Simulation summary

TaNO (I41md) | PBEsol | calculated Eg 1.49 eV; vs experimental value: TaNO (P21/c): band gap = 2.5 eV
NbS2 (P42/mnm) | MS2 | near-Fermi-level density of states (DOS, window half-width ≈ 0.4 eV) 0.550 states/eV per atom
Sc2PTe2 (R-3m), free-standing 2D crystal, 1 layer | r²SCAN-L | calculated Eg 0.00 eV
Hf2ZrTiSe8 (C2/m) | BEEF-vdW (remark: doubtful: it includes the strain energy of another functional's geometry) | formation energy from the elements -1.25 eV per atom
Sr2Au6AgZn (C2/m) | r²SCAN+D3(BJ) | near-Fermi-level density of states (DOS, window half-width ≈ 0.4 eV) 0.342 states/eV per atom
TiRu6Si5 (C2/m), neutral V(Ru) (next to 6 Ru, 7 Si and 1 Ti), 36-atom cell, from the pure elements | PET-OMAD-S (machine-learned potential) | E_f 2.24 eV
CuAgZnSiS2Te2 (C2) | M06-SX (remark: doubtful: it includes the strain energy of another functional's geometry) | E_mix (ref. Cu2ZnSiS2Te2 and Ag2ZnSiS2Te2, both Fmm2) 5.174 meV/atom
stannite Cu2HgSnTe4, W(Hg), 1 in 4 | HSE06 | calculated electronic gap between occupied and empty levels 0.000 eV | total spin moment per cell 1.999 μ_B | largest single-site spin moment (m_max) 1.316 μ_B
RhAg8 (I4/mmm), neutral V(Ag) (next to 10 Ag and 2 Rh), 27-atom cell, Rh-rich | r2SCAN | E_f 1.26 eV
columbite-type SnO2, Mn(Sn), 25% Mn | LDA | calculated widest DOS gap near the Fermi level EF 1.141 eV | calculated electronic gap between occupied and empty levels 1.141 eV; vs experimental value: SnO2 (Pbcn): band gap = 3.74 eV (film, optical transmission)
Mg2Zn5CdSe8 (I-4m2), far pair | MS0 (remark: doubtful: it includes the strain energy of another functional's geometry) | pair interaction energy E_int (negative values indicate attraction) -0.089 eV
SrMgGe3 (Cmcm), (110) surface, 8.5 Å film | optB88-vdW (remark: doubtful: it includes the strain energy of another functional's geometry) | specific surface energy 0.95 J m-2
CaCuF5 (C2/c), Y(Ca), 1 in 4 | Hartree-Fock (remark: not the ground state) | total spin moment per cell 7 μ_B | largest single-site spin moment (m_max) 1.777 μ_B
YCo2Zn (R3m), (11-20) slab, 8.0 Å film | HSE06 | calculated Eg 0.00 eV
CsHS2O7 (P-1) | PBEsol | calculated lowest direct bandgap 5.585 eV
Nb6CN2 (P-31m), (10-10) surface, 4.6 Å film | r2SCAN | E_vac − EF 3.40 eV